Simulation summary

Q: What does r2SCAN meta-GGA give for the (010) surface of Mg2CdZnO4 (Amm2) (16.0 Å film)?
A: The ionization potential is 5.82 eV.

Task: estimate the MACE-MPA-0 (machine-learned potential) result for KBiO3 (R-3).
Answer: B0 45 GPa

Q: What does r2SCAN meta-GGA give for NbCo₂Al (P4/mmm)?
A: The density of states within about 0.4 eV of the Fermi energy is 0.701 states/eV per atom.

Q: What does r2SCAN+rVV10 give for the neutral V(Ta) defect in TaMoSSe₃ (P3m1) (supercell size: 24 atoms, reference: pure elements) (remark: doubtful: it includes the strain energy of another functional's geometry)?
A: The formation enthalpy is 3.84 eV.

Q: What does DFT (PBE) give for the neutral Pd(Si) defect (next to 4 Pd, 2 Pt and 2 Si) in PtPdSi₂ (Pmc2₁) (supercell size: 32 atoms, reference: pure elements)?
A: The formation enthalpy is 0.27 eV.

Q: What does DFT (PBEsol) give for the neutral Sᵢ defect in wurtzite CdS (P6₃mc) (Cd-rich limit, 36-atom supercell)?
A: The formation enthalpy is 2.73 eV.

Task: estimate the DFT (PBE) result for Ta₄Nb₂C₂N (P1).
Answer: calculated band gap 0.00 eV

Q: What does DFT (PBEsol) give for a neutral Ga vacancy (4-fold site) in PtZnGa2Al2 (R3m) (24-atom cell)?
A: The density of states within about 0.4 eV of the Fermi energy is 0.367 states/eV per atom.

Task: estimate the r2SCAN+D3(BJ) result for the (001) Li₉Bi₂Sb surface (Immm) (thickness t = 14.0 Å).
Answer: surface energy per unit area 0.74 J m-2

Task: estimate the DFT (PBEsol) result for the (001) ZrNb surface (P2₁/m) (thickness t = 5.7 Å).
Answer: mean nearest-neighbor separation 2.730 Å, geometric slab thickness excluding atomic radii 3.922 Å and min. internuclear distance 2.715 Å

Q: What does PET-OMAD-S (machine-learned potential) give for Ca₂In (Pnma)?
A: The volume is 30.7 Å³ per atom.
Measurements on it find a volume of 32.53 Å³/atom (diffraction).

Task: estimate the AM05 result for the (11-20) surface of Hg2STe (R3m) (6.6 Å film).
Answer: surface energy per unit area 0.21 J m-2

Task: estimate the PET-OMat-S (machine-learned potential) result for the (010) Zr₂CN surface (C2/m) (thickness t = 4.9 Å).
Answer: surface energy per unit area 2.95 J m-2

Task: estimate the revPBE result for the (11-20) surface of Zn4S3Se (P3m1) (7.7 Å film).
Answer: E_vac − E_CBM 3.33 eV

Task: estimate the DFT (PBEsol) result for the neutral V(Na) defect (site 1 of 2) in Na₂BiNbO₆ (R3) (30-atom host supercell) (remark: doubtful: the moment doesn't fit the electron count, so bands are partly filled on this k-mesh).
Answer: net spin magnetic moment per cell 0.675 μ_B and highest spin magnetic moment among all atomic sites 0.070 μ_B

Task: estimate the DFT (PBEsol) result for TiNbCo₃Al₃ (R3̄m).
Answer: density of states within about 0.4 eV of the Fermi energy 0.745 states/eV per atom

Q: What does DFT (PBEsol) give for Ge₃Si₂C (P3m1)?
A: The lattice parameter a is 3.709 Å and the lattice parameter c is 9.213 Å.

Task: estimate the DFT (PBE) result for the (001) TiGeSi surface (C2/c) (thickness t = 4.4 Å).
Answer: mean nearest-neighbor separation 2.529 Å, geometric slab thickness excluding atomic radii 2.453 Å and min. internuclear distance 2.412 Å

Q: What does DFT (PBE) give for Li₃TlTe₃ (Pm3̄m) (remark: doubtful)?
A: The density of states within about 0.4 eV of the Fermi energy is 0.373 states/eV per atom.

Q: What does r2SCAN meta-GGA give for the (112̄0) InGa₂PAs₂ surface (P3m1) (thickness t = 10.3 Å)?
A: The ionization potential is 5.22 eV.

Q: What does DFT (PBEsol) give for SiO2 (P6222)?
A: The volume is 13.9 Å³ per atom.
In the lab, it shows a volume of 13.23 Å³/atom (diffraction).

Task: estimate the DFT (PBEsol) result for TiMoN (C2/c).
Answer: density of states within about 0.4 eV of the Fermi energy 0.577 states/eV per atom

Q: What does PET-OMat-S (machine-learned potential) give for the (101̄0) Fe₃Co₃NiPd₂ surface (P31m) (thickness t = 7.7 Å)?
A: The surface energy per unit area is 1.91 J m-2.

Task: estimate the AM05 result for Y substituting for Ca (next to 1 Ge and 3 Si) in Sr2Ca2SiGe (Pmn21) (1 in 8) (remark: doubtful: it includes the strain energy of another functional's geometry).
Answer: substitution energy 0.22 eV